First-principles data

Task: estimate the SevenNet-l3i5 (machine-learned potential) result for Ag$_{2}$Co$_{2}$MgMn (space group P2$_{1}$/m).
Answer: heat of formation 0.1 eV per atom

Task: estimate the PET-OMat-S (machine-learned potential) result for Te (space group Pm-3m).
Answer: average volume per atom 33 Å^3/atom
As measured, Te (P3121) has a volume of 33.94 Å³/atom (diffraction).

Task: estimate the PET-MAD-S 1.6 (machine-learned potential) result for Ag (space group Im-3m).
Answer: average volume per atom 18 Å^3/atom
Measurements on Ag (Fm-3m) find a volume of 17.06 Å³/atom (diffraction).

Task: estimate the GGA-PBEsol result for YSb2BN4 (space group Cm) (at 6 GPa).
Answer: effective mass of electrons 0.44 mₑ

Q: What does LDA give for C$_{5}$Si$_{3}$Ti$_{2}$ (space group P3m1) (uniaxial strain ∥ [0001]: -1%) (remark: doubtful)?
A: The effective mass of electrons is 0.89 mₑ.

Q: What does GGA-PBEsol give for L21 Fe$_{2}$MnSi?
A: The mean density of states in a window of roughly ±0.2 eV centred on E$_{F}$ is 0.994 states/eV per atom, the average Fermi velocity is 1.339 10⁵ m/s, the near-E$_{F}$ spin polarization is 98.04 % and the maximum local spin moment is 2.401 Bohr magnetons.

Q: What does rev-vdW-DF2 give for Bi2CoAlO6 (space group Pmm2) (-0.8% biaxial strain in the (001) plane) (remark: not the ground state)?
A: The a is 3.652 angstrom, the b lattice parameter is 7.323 angstrom, the c lattice constant is 4.729 angstrom, the ρ is 7.877 g/cm3, the ⟨d$_{NN}$⟩ is 1.927 angstrom and the shortest Bi nearest-neighbour distance is 2.281 angstrom.

Q: What does GGA-PBEsol give for Co$_{3}$Fe$_{3}$Ni$_{5}$Pt (space group Pm) (uniaxial strain ∥ [001]: -1.2%)?
A: The a is 5.001 angstrom, the b lattice parameter is 3.538 angstrom, the c lattice constant is 7.797 angstrom, the ρ is 10.49 g/cm3, the ⟨d$_{NN}$⟩ is 2.422 angstrom and the shortest Co nearest-neighbour distance is 2.387 angstrom.

Q: What does rigid-ion Morse (force field) give for ordered Ba$_{2}$Zr$_{0.5}$Ti$_{0.5}$SnO$_{6}$ (space group I4/mmm) ((100)-plane biaxial strain: -1%)?
A: The average volume per atom is 14 Å^3/atom.

Task: estimate the optB88-vdW result for hexagonal Mo2 Re1 S8 W1 (space group P$\bar{6}$m2).
Answer: average volume per atom 18 Å^3/atom

Task: estimate the GGA-PBE result for HfVN2 (space group Imm2) (on the lattice of NbVN2).
Answer: mean density of states in a window of roughly ±0.2 eV centred on E$_{F}$ 0.548 states/eV per atom, average Fermi velocity 2.178 10⁵ m/s, near-E$_{F}$ spin polarization -12.48 % and maximum local spin moment 0.352 Bohr magnetons

Q: What does GGA-PBEsol give for MoSi$_{6}$W$_{2}$ (space group C222)?
A: The d$_{max}$ from Mo to its first coordination shell is 2.671 angstrom.